DFT results

Ga4Al3PAs6 (space group R3m) (+3% uniaxial strain along [0001]) was studied in SevenNet-0 (machine-learned potential), where its volume equals 24 Å³/atom.
Within vdW-DF3-opt1, tetragonal AgSr2 (space group I4/mcm) is found to have a volume of 36 Å³/atom.
Within HSE06, InAl3P2Sb2 (space group Amm2) is found to have a volume of 26 Å³/atom.
Within PET-MAD-S 1.6 (machine-learned potential), RuAu3 (space group Cmmm) is found to have a volume of 17 Å³/atom.
When SrBr2 (P4/n) is measured, the volume is 32.08 Å³/atom (diffraction). Within PBEsol, β-SrBr2 (space group Fm-3m) is found to have a volume of 33 Å³/atom.
CuPt-ordered GaAlAs2 (space group R3m) (at 2 GPa) was studied in r²SCAN, where its volume equals 22 Å³/atom.
hexagonal InPd (space group P63/mmc) was studied in WC, where its volume equals 20 Å³/atom.
Within HSE06, monoclinic CdCo2Ge2 (space group C2/m) is found to have a volume of 15 Å³/atom.
ZrVGe (space group P4/nmm) was studied in PET-OMat-S (machine-learned potential), where its volume equals 17 Å³/atom.
Within HSE06, rhombohedral AgNiIrBa (space group R3m) is found to have a volume of 22 Å³/atom.
Fr2MnI2Cl4 (space group I4/mmm) (+0.5% biaxial strain in the (001) plane) was studied in r²SCAN, where its volume equals 35 Å³/atom.
In the lab, unstrained Ag3PS4 (Pmn21) shows a volume of 21.32 Å³/atom (diffraction). orthorhombic Ag3PS4 (space group Pmn21) (+1.5% biaxial strain parallel to (001)) was studied in HSE06, where its volume equals 22 Å³/atom.
Pt4Si3Ge (space group Pm) was studied in r2SCAN+rVV10, where its volume equals 15 Å³/atom.
SrGe2Se3 (space group P-3m1) was studied in PET-OMat-S (machine-learned potential), where its volume equals 26 Å³/atom.
orthorhombic Sn5In3Ag2Au2 (space group Fmm2) was studied in r2SCAN+SOC, where its volume equals 25 Å³/atom.
Within PBEsol+D3(BJ)-ATM+SOC, orthorhombic Ga4P2AsSb (space group Pmm2) is found to have a volume of 22 Å³/atom.
Within HSE06, orthorhombic W5MoNb6 (space group Imm2) is found to have a volume of 17 Å³/atom.
Ga4AlSb2As3 (space group R3m) was studied in PBEsol, where its volume equals 25 Å³/atom.
rhombohedral Al4BP5 (space group R3m) was studied in r²SCAN, where its volume equals 19 Å³/atom.
Measurements on In (I4/mmm) find a volume of 26.02 Å³/atom (diffraction). hcp In was studied in PET-OMat-S (machine-learned potential), where its volume equals 28 Å³/atom.
Within r²SCAN, HfVInN (space group P-3m1) is found to have a volume of 15 Å³/atom.
Within r2SCAN+D3(BJ)-ATM, monoclinic Hg3SSe2 (space group Cc) is found to have a volume of 28 Å³/atom.
Within PBEsol, NbWAl (space group Imma) is found to have a volume of 16 Å³/atom.
monoclinic Pb5SrTe6 (space group C2/m) was studied in PBEsol, where its volume equals 34 Å³/atom.
When LaInO3 (Pnma) is measured, the volume is 13.97 Å³/atom (295 K, diffraction). Within PBEsol, LaInO3 (space group P63/mmc) is found to have a volume of 15 Å³/atom.
Within r²SCAN, HgGa2Se2Te2 (space group C2) is found to have a volume of 29 Å³/atom.
Within HSE06, orthorhombic NiIrW2 (space group Pmm2) is found to have a volume of 14 Å³/atom.
When NbKF6 (P-4c2) is measured, the volume is 16.85 Å³/atom (diffraction). Within vdW-DF, cubic NbKF6 (space group Fm-3m) is found to have a volume of 23 Å³/atom.
Within rev-vdW-DF2, monoclinic AlBN2 (space group Pc) (ε_[001] = +1%, uniaxial) is found to have a volume of 9 Å³/atom.
Within OFR2, PtCu (space group P4/mmm) is found to have a volume of 13 Å³/atom.
Within PET-OMat-S (machine-learned potential), orthorhombic IrRu5CrTi (space group Amm2) is found to have a volume of 14 Å³/atom.
Within MACE-MPA-0 (machine-learned potential), orthorhombic MoWNb2 (space group Cmm2) is found to have a volume of 17 Å³/atom.